SevenNet-0 (machine-learned potential) predicts that HgCd5O6 (space group C2/m, no. 12) has a cell volume per atom of 14 Å^3/atom. SevenNet-l3i5 (machine-learned potential) predicts that Mn5Pt (space group P-62m) has a cell volume per atom of 12 Å^3/atom. rVV10 gives C18H4Cl4N4S4 (space group P-1, no. 2) (external pressure of 1.5 GPa) a cell volume per atom of 12 Å^3/atom. Experimentally, C18H4Cl4N4S4 (P-1) at ambient pressure has a volume of 13.47 Å³/atom (93 K, diffraction). PET-OMat-S (machine-learned potential) gives Ga2Ni3Co3Nb4 (space group Pm, no. 6) a cell volume per atom of 13 Å^3/atom. r2SCAN+D3(BJ) predicts that Nb2PdS6 (space group C2/m, no. 12) (-1.2% biaxial strain parallel to (010)) has a cell volume per atom of 19 Å^3/atom. r2SCAN meta-GGA gives CoSe2 (space group C2/m) (at 9 GPa) a cell volume per atom of 16 Å^3/atom. Experiment gives CoSe2 (Pa-3) at ambient pressure a volume of 16.76 Å³/atom (diffraction). PET-OMAD-S (machine-learned potential) predicts that InAl5As4Bi2 (space group P3m1, no. 156) has a cell volume per atom of 26 Å^3/atom. DFT (PBEsol) gives CdCu3O4 (space group R-3m, no. 166) a cell volume per atom of 10 Å^3/atom. r2SCAN meta-GGA predicts that La2C2P4ClF (space group Pm, no. 6) has a cell volume per atom of 22 Å^3/atom. r2SCAN meta-GGA predicts that Pb5Se3Te2 (space group C2/m, no. 12) (external pressure of 1.5 GPa) has a cell volume per atom of 31 Å^3/atom. PET-OMat-S (machine-learned potential) predicts that Co2Fe3 (space group P-3m1, no. 164) (-4.5% biaxial strain parallel to (0001)) has a cell volume per atom of 12 Å^3/atom. DFT (PBEsol) predicts that brownmillerite Sr2In2O5 (space group Ima2) (-1.5% uniaxial strain along [010]) has a cell volume per atom of 15 Å^3/atom. In the lab, unstrained Sr2In2O5 (Ima2) shows a volume of 15.46 Å³/atom (diffraction). DFT (PBEsol) gives GeMoF6 (space group R-3) a cell volume per atom of 16 Å^3/atom. DFT-LDA gives Ge4SSeTe2 (space group I-42m) a cell volume per atom of 27 Å^3/atom. r2SCAN+D3(BJ) predicts that Pt2SnSSe5 (space group P3m1, no. 156) (+2% biaxial strain parallel to (0001)) has a cell volume per atom of 22 Å^3/atom. LDA+SOC predicts that Ca2KCsSb2 (space group P4mm, no. 99) has a cell volume per atom of 38 Å^3/atom. DFT-LDA gives PdNiCo2 (space group P4/nmm, no. 129) a cell volume per atom of 11 Å^3/atom. PET-MAD-S 1.6 (machine-learned potential) predicts that In5PdY3 (space group P-62m, no. 189) (uniaxial [1-100] strain of +0.75%) has a cell volume per atom of 24 Å^3/atom. r2SCAN meta-GGA predicts that Ga3BP4 (space group I-42m, no. 121) (ordered, space group Fmm2) has a cell volume per atom of 18 Å^3/atom. r2SCAN meta-GGA gives NiCu3Se2S2 (space group Cmm2, no. 35) a cell volume per atom of 19 Å^3/atom. PET-OMat-S (machine-learned potential) predicts that MoRu12 (space group Im-3) (-0.75% biaxial strain in the (001) plane) has a cell volume per atom of 14 Å^3/atom. CHGNet 0.3.0 (machine-learned potential) predicts that Y3NiLiCuAl3 (space group P-62c) (+2.4% biaxial strain in the (0001) plane) has a cell volume per atom of 20 Å^3/atom. DFT (PBEsol) predicts that HfTiSi2O8 (space group P3) has a cell volume per atom of 21 Å^3/atom. PET-OMat-S (machine-learned potential) gives Ga6SbN2As5 (space group Cm, no. 8) a cell volume per atom of 21 Å^3/atom.